First-principles data

NiFeMn (space group No. 107)
functional: PET-OMat-S (machine-learned potential)
remark: not the ground state
volume: 11 Å³ per atom

indium(III) iodide (space group No. 14), -3% (001) biaxial strain
functional: r²SCAN+D3(BJ)
energy difference ΔE with respect to the unstrained lattice: 3.590 meV atom⁻¹
mean in-plane stress σ_∥ (positive = tensile): -0.454 GPa

Na2Ga2Se3Te (space group P3m1)
functional: DFT (LDA)
mean density of states in a window of roughly ±0.4 eV centred on E_F: 0.605 states/eV per atom

Co3NiSi8 (space group Pmmm), +2% uniaxial strain along [001]
functional: PW91
mean density of states in a window of roughly ±0.4 eV centred on E_F: 0.278 states/eV per atom

NaLiPd6 (space group C2/m), -2% biaxial strain in the (001) plane
functional: PET-OMat-S (machine-learned potential)
energy difference ΔE with respect to the unstrained lattice: 5.205 meV atom⁻¹
mean in-plane stress σ_∥ (positive = tensile): -2.676 GPa

Al2GaAs3 (space group No. 156), fixed GaAl2P3 cell
functional: LAK
calculated E_g: 1.9 eV

tungsten diselenide, two-dimensional crystal
functional: WC
electron band mass: 0.32 mₑ

Cd6Mg2S3Se5 (space group No. 8), +2% (001) biaxial strain
functional: DFT-r2SCAN
distance from sulfur to the furthest atom in its first coordination sphere: 2.595 Å
strain perpendicular to the (001) plane: -2.339 %

B4N3As (space group No. 156)
functional: PET-OMat-S (machine-learned potential)
volume: 8 Å³ per atom

CoMo2S4 (space group No. 12)
functional: DFT-PBEsol
lattice constant a: 12.15 Å
b: 3.159 Å
cell length c: 5.847 Å
mass density: 6.175 g/cm3
average nearest-neighbor distance ⟨d_NN⟩: 2.300 Å
β angle of the conventional unit cell: 114.7 deg
measured: a = 13.091, b = 3.277, c = 5.897 Å (diffraction, on the paper's own axes)

Cd2CaAs2 (space group No. 164)
functional: DFT-PBE
volume: 25 Å³ per atom
measured: volume = 23.99 Å³/atom (diffraction)

V2Ti3N5 (space group No. 166), P = 15 GPa
functional: DFT-r2SCAN
change in cell volume: -4.327 %

MnZrO3 (space group R3c), -3% biaxial strain in the (0001) plane
functional: DFT-r2SCAN
remark: doubtful
orientationally averaged effective hole mass (harmonic average): 5.527 mₑ

Ga2AlN3 (space group No. 9)
functional: DFT-PBEsol
volume: 11 Å³ per atom

AlY2InN4 (space group No. 156), P3m1 chemical order, 20% hetero-pairs
functional: DFT-PBEsol
relative energy vs. the P3m1 ordering with 40% heteroatomic pairs: -4.094 meV atom⁻¹

AlIn3AsSb3 (space group No. 25)
functional: DFT-PBE
E_form: -0.1 eV per atom